Computed values

Ta2Nb2AsN3 in Pmm2, +0.8% biaxial strain in the (001) plane by DFT (r2SCAN) => lowest optical phonon at the zone centre (negative if imaginary) 84.27 cm⁻¹
YNiSi in P63/mmc by DFT (r2SCAN) => volume 18.1 Å³ per atom
GaBP2 in P3m1, +2% uniaxial strain along [1-100] by PET-OMAD-S (machine-learned potential) => volume 15.7 Å³ per atom
Ni3Si in Pm-3m, +2% uniaxial strain along [110], other dimensions held by PET-OMAD-S (machine-learned potential) (remark: without LO-TO splitting) => highest zone-center phonon frequency 324 cm⁻¹
Ti4InSnC2 in P-6m2, on the lattice of Ti4InAlC2 by DFT (PBEsol) => resistivity at 300 K 16.5 μΩ cm
ordered Ga0.5Al0.5Sb in P21/m by PET-OMAD-S (machine-learned potential) => volume 29.2 Å³ per atom
NaGaSbH in P3m1 by PBEsol on HSE06 bands + SOC => electron mobility at 300 K (mean over directions) 193.7 cm²/(V s), electron mobility at 300 K (in the basal plane) 233.4 cm²/(V s), electron mobility at 300 K (along c) 114.1 cm²/(V s), hole mobility at 300 K (mean over directions) 192.5 cm²/(V s), hole mobility at 300 K (in the basal plane) 283.2 cm²/(V s), hole mobility at 300 K (along c) 11.06 cm²/(V s)
Cd4Pb2Se5Te in P3m1, at 0.5 GPa by DFT (r2SCAN) => volume 32.7 Å³ per atom
TiCoAl2 in Cmmm by WC => density of states within about 0.4 eV of the Fermi level 0.759 states/eV per atom
Li3TaSe2Te2 in Cmm2, +1.5% uniaxial strain along [010] by DFT (PBEsol) => volume 32.3 Å³ per atom
MnCr2S4 in P-1 by hybrid DFT (HSE06) (remark: doubtful) => volume 17.8 Å³ per atom [observed: MnCr2S4 (Fd-3m): volume 18.45 Å³/atom (diffraction)]
InGdPtGe2 in I-4m2 by DFT (PBEsol) => lowest optical phonon at the zone centre (negative if imaginary) 46.65 cm⁻¹
YCuInAl4 in P4/mmm by AM05 => density of states within about 0.2 eV of the Fermi level 0.389 states/eV per atom
CuAl3P2S2 in P-4m2 by HSE12 => calculated band gap 2.58 eV
SnTe in R-3m, +1.5% biaxial strain in the (0001) plane by optPBE-vdW (remark: without LO-TO splitting) => highest zone-center phonon frequency 155 cm⁻¹
PdPtSb2 in P-3m1 by AM05 => formation energy -0.46 eV per atom
TiGaAl in P-6m2 by PET-OMAD-S (machine-learned potential) => volume 15.4 Å³ per atom
Ru3Cu2Al5 in P4/mmm by DFT (PBEsol) => resistivity at 300 K 12.3 μΩ cm
ordered AlP0.5As0.5 in P3m1, -1.5% uniaxial strain along [0001] by DFT (r2SCAN) => mean transverse strain 0.289 %
HfSiC2 in P63mc, at 2.5 GPa by DFT (PBEsol) (remark: doubtful: two programs disagree under PBEsol) => mean lattice thermal conductivity at 300 K 26.33 W/(m K), lattice thermal conductivity across the c axis at 300 K 33.16 W/(m K), lattice thermal conductivity along the c axis at 300 K 12.68 W/(m K), mean lattice thermal conductivity at 300 K with a single isotope of each element 26.98 W/(m K)
Cs2AgBiCl6 double perovskite, -0.8% biaxial strain in the (001) plane by DFT (LDA) => energy relative to the unstrained cell 1.305 meV/atom, mean in-plane stress, positive in tension -0.649 GPa
YScInN3 in I4mm by DFT (LDA) => formation energy -1.64 eV per atom
KBaTi2O6 in Pmm2 by OFR2 => calculated band gap 0.00 eV
Hf4VRu in P4/mmm by DFT (LDA) (remark: not the ground state) => net magnetic moment 0.36 μB per atom
Sr2Au2MgO2Se2 in I4/mmm by DFT (PBEsol) (remark: without LO-TO splitting) => highest zone-center phonon frequency 513 cm⁻¹
LaMgSi in I41md by DFT (PBEsol) => volume 24.7 Å³ per atom
YMn2Ge2 in I4/mmm by PBEsol+DMFT => calculated band gap 0.00 eV
PbGeTe4 in I422 by PET-MAD-S 1.6 (machine-learned potential) (remark: doubtful: the cell and its end members may not have kept one structure) => energy of mixing from PbTe2 and GeTe2 in the I4/mcm structure 31.51 meV/atom
Sr2Zn3CdO6 in C2, on the lattice of Ba2Zn3CdO6 by r2SCAN+D3(BJ) => calculated band gap 1.29 eV
Zn3SSeTe in Cm, +2.25% shear strain between [001] and [010] by DFT (r2SCAN) => calculated band gap 1.61 eV
Zr2TiS3H3Br3 in Cm by HSE06+D3(BJ) => calculated smallest direct gap 2.507 eV
MoPt3 in I4/mmm by PBEsol+SOC => calculated band gap 0.00 eV